{"compound": "Ca3Zn3Al9Te20", "space_group": "R3, #146", "method": "DFT (r2SCAN)", "net magnetization [μB/atom]": 0.00}
{"compound": "Lu5W2N5", "space_group": "I4/mmm, #139", "method": "DFT (r2SCAN)", "bulk elastic modulus [GPa]": 203}
{"compound": "GaCrMo2O8", "space_group": "Immm, #71", "method": "r2SCAN+U", "formation energy [eV per atom]": -2.10}
{"compound": "LiY2FeO6", "space_group": "P21/c, #14", "method": "r2SCAN+rVV10", "cell volume per atom [Å^3/atom]": 10.4}
{"compound": "RbKHf4Sb4ON", "space_group": "P4/mmm, #123", "method": "DFT (r2SCAN)", "volumetric mass density [g/cm3]": 7.12, "E_compound − E_competing phases [meV atom⁻¹]": 29, "crystal binding energy relative to isolated atoms [eV per atom]": 4.94, "density of states at the Fermi energy [per eV per atom]": 0.23}
{"compound": "Rb2ZrTe3O12", "space_group": "R-3m, #166", "method": "DFT (r2SCAN)", "volumetric mass density [g/cm3]": 5.06, "E_compound − E_competing phases [meV atom⁻¹]": -91, "crystal binding energy relative to isolated atoms [eV per atom]": 4.44}
{"compound": "Ta2Fe3AlSb", "space_group": "R3m, #160", "method": "DFT (r2SCAN)", "cell volume per atom [Å^3/atom]": 14.6}
{"compound": "YZr5N8", "space_group": "Pmn21, #31", "method": "DFT (r2SCAN)", "bulk elastic modulus [GPa]": 186}
{"compound": "ordered HgIn0.5GaAl0.5S4", "space_group": "P2, #3", "method": "HSE06+D3", "calculated E_g^dir [eV]": 2.80, "calculated band gap in the presence of spin-orbit coupling [eV]": 2.78, "volumetric mass density [g/cm3]": 4.99, "E_compound − E_competing phases [meV atom⁻¹]": 27}
{"compound": "K3Na3Be4Zn2P6", "space_group": "C2/m", "method": "DFT (r2SCAN)", "net magnetization [μB/atom]": 0.00}
{"compound": "Ag2SiSeS2", "space_group": "Cmc21, #36", "method": "DFT (r2SCAN)", "G [GPa]": 15, "E [GPa]": 40}
{"compound": "CuBe2ScO4 (11-20)", "space_group": "P-3m1, #164", "method": "DFT (r2SCAN)", "γ_surf [J/m2]": 0.67}
{"compound": "ZnNb4S8 (1 0 0)", "space_group": "F-43m, #216", "method": "the study of adsorption in HSE06 (starting from r2SCAN's structures)", "ΔE_H* (HSE06) [eV]": -0.21}
{"compound": "Mg4V2O9", "space_group": "Ibam, #72", "method": "a learned potential, on slabs that it relaxed and DFT didn't", "Wulff-averaged surface energy from slabs optimized by a machine learning interatomic potential without DFT relaxation [J/m2]": 0.56, "area fraction of the dominant facet family in the Wulff shape (MLIP-relaxed slabs, no DFT relaxation) [%]": 73, "equilibrium morphology flatness from MLFF-optimised slabs without DFT re-optimisation": 1.63, "elongation of the equilibrium crystal shape from slabs relaxed with a machine-learned potential rather than DFT": 1.99, "ECS sphericity from MLFF-relaxed slabs without DFT relaxation": 0.77}
{"compound": "YBi(BO3)2", "space_group": "R-3, #148", "method": "DFT (r2SCAN)", "formation energy [eV per atom]": -2.66}
{"compound": "ScRhGe", "space_group": "Pnma", "method": "DFT (r2SCAN)", "formation energy [eV per atom]": -1.05}
{"compound": "CoAl3O6", "space_group": "R-3c", "system": "ion: Cu, by: interstitial, directions: 1", "method": "a learned potential (on structures that it relaxed and DFT didn't)", "E_m (Cu_i, lowest-barrier path, MLIP) [eV]": 2.80}
{"compound": "VCrP", "space_group": "P-62m, #189", "method": "DFT (PBEsol)", "G [GPa]": 128, "E [GPa]": 328}
{"compound": "Hf6Hg4C5", "space_group": "P-3m1, #164", "method": "DFT (PBEsol)", "volumetric mass density [g/cm3]": 13.29, "E_compound − E_competing phases [meV atom⁻¹]": 10, "density of states at the Fermi energy [per eV per atom]": 0.18}
{"compound": "Mn4Ni7Si6 (1 1 1)", "space_group": "Im-3m, #229", "system": "slab: large", "method": "RPBE", "hydrogen adsorption energy calculated with the RPBE functional [eV]": -0.39, "E_ads of CH3 (RPBE) [eV]": 0.41, "difference in adsorption energy (H minus CH3) calculated with the RPBE functional [eV]": -0.80}
{"compound": "Sr3Lu(BO3)3", "space_group": "P63, #173", "method": "hybrid DFT (HSE06)", "calculated E_g^dir [eV]": 5.51, "volumetric mass density [g/cm3]": 4.94}
{"compound": "CaYNi2Ga2", "space_group": "P4mm", "method": "DFT (PBEsol)", "cell volume per atom [Å^3/atom]": 18.8}
{"compound": "Rh3Al2S", "space_group": "I4/mmm", "system": "(001) surface", "method": "DFT (r2SCAN)", "γ_surf [J/m2]": 0.07}
{"compound": "KPa3P4", "space_group": "R-3m, #166", "method": "DFT (r2SCAN)", "cell volume per atom [Å^3/atom]": 24.7}
{"compound": "Sn3O4", "space_group": "P42/mbc", "method": "DFT (r2SCAN)", "net magnetization [μB/atom]": 0.00}
{"compound": "NbRuAs", "space_group": "F-43m, #216", "method": "HSEsol", "cell volume per atom [Å^3/atom]": 16.8}
{"compound": "KSr2(CN2)2", "space_group": "P3m1", "method": "r2SCAN+rVV10", "area-normalized exfoliation energy [meV/Å²]": 36.7, "E_exf (no vdW term) [meV/Å²]": 32.3}
{"compound": "Sr8Ca7PdO16", "space_group": "P-1, #2", "method": "DFT (r2SCAN)", "net magnetization [μB/atom]": 0.00}
{"compound": "Y2Co3GaO8", "space_group": "P-1, #2", "method": "DFT (r2SCAN)", "formation energy [eV per atom]": -2.27}
{"compound": "SrMg2N2", "space_group": "P-3m1", "system": "(0001) surface", "method": "DFT (r2SCAN)", "γ_surf [J/m2]": 1.06}
{"compound": "Si5O4N4 (1 2 0)", "space_group": "Pca21, #29", "method": "DFT (r2SCAN)", "γ_surf [J/m2]": 2.46}
{"compound": "δ-HfN", "method": "r2SCAN+rVV10", "cell volume per atom [Å^3/atom]": 11.5, "observed": "volume = 11.53 Å³/atom (diffraction)"}